First-principles data

crystal	symmetry	system	functional	result	experiment
Na₂KSb	Fm3̄m, No. 225	-	DD-RSH-CAM with spin-orbit coupling	theoretical excess of the least direct gap over the band gap by DD-RSH-CAM 0.00 eV	-
CrVScH₇	Cmcm, No. 63	-	r²SCAN	theoretical band gap 0.00 eV	-
rock-salt AgO	-	-	PBE	energy of formation 0.06 eV per atom	AgO (P21/c): formation enthalpy -0.0629 eV/atom (298 K)
BiSmPo	P4/nmm, No. 129	-	r²SCAN+rVV10	energy of formation -0.93 eV per atom	-
ZrIn₂Br₆	Fm3̄m, No. 225	-	HSEsol	volume 31.3 Å³ per atom	-
LuOBr	Pmmn, No. 59	-	an optimally tuned hybrid (PBE-based, with a spin-orbit correction)	theoretical excess of the least direct gap over the band gap, by the optimally tuned hybrid 0.01 eV	-
cubic perovskite PbCsI₃	-	-	PBE	net moment 0.00 μB per atom	-
CaLuAlO4	C2/m	-	r²SCAN	energy of formation -3.47 eV per atom	-
CrKBr₂F₂	P2/c, No. 13	-	r²SCAN+U	density 3.33 g/cm³; energy above competing phases 55 meV/atom	-
CuB₂AsS₂	I4̄m2, No. 119	-	r²SCAN	density 4.40 g/cm³; cohesive energy 4.41 eV/atom	-
CrSBr	Pmmn, No. 59	start: HSE06	G₀W₀@HSE06	band gap by G0W0 from HSE06 2.57 eV; least direct gap within one spin by G0W0 from HSE06 2.60 eV; splitting of the conduction edge between the spins by G0W0 from HSE06 0.95 eV; splitting of the valence edge between the spins by G0W0 from HSE06 0.25 eV	optical gap 1.37 eV (20 K, exciton resonance from polarised reflectance)
Al₂SiO₄F₂	Cm, No. 8	-	DD-r²SCANH	excess of the least direct gap over the band gap by DD-r2SCANH 0.00 eV	-
Nb₂Pu₃U₂O₁₂	C2/m, No. 12	-	r²SCAN	density 9.54 g/cm³; cohesive energy 6.86 eV/atom	-
PdBe₂S₃	P4₂/mmc, No. 131	-	HSE06, on the structure from HSEsol	electronic permittivity in HSE06 6.79	-
BeCs₂SiS₄	Fddd, No. 70	-	PBE	volume 30.1 Å³ per atom	-
ZrOsSi	Ima2	-	r²SCAN	net moment 0.00 μB per atom	-
VCrAsO₆	P312, No. 149	-	r²SCAN	largest atomic moment 2.43 μB; magnetisation 0.00 T; lead of parallel spins over the best other order -11.6 meV per magnetic atom	-
Na₄SiO₄	P1̄, No. 2	-	r²SCAN	net moment 0.00 μB per atom	-
Be₂FeTiGe	I4/mmm, No. 139	-	r²SCAN	energy of formation -0.29 eV per atom	-
Th₂LaPS₄	Pnma, No. 62	-	r²SCAN+rVV10	net moment 0.00 μB per atom	-
MoCrCs₃F₉	R3m, No. 160	-	PBE	largest atomic moment 1.97 μB; magnetisation 0.00 T	-
Ta₃ScC₄	Pm3̄m, No. 221	-	r²SCAN	net moment 0.00 μB per atom	-
cubic K₂CsSb	-	-	r²SCAN+rVV10	density 3.54 g/cm³; energy above competing phases -33 meV/atom; cohesive energy 1.95 eV/atom	-
MgBr₂O₆	P2₁, No. 4	-	r²SCAN	net moment 0.00 μB per atom	-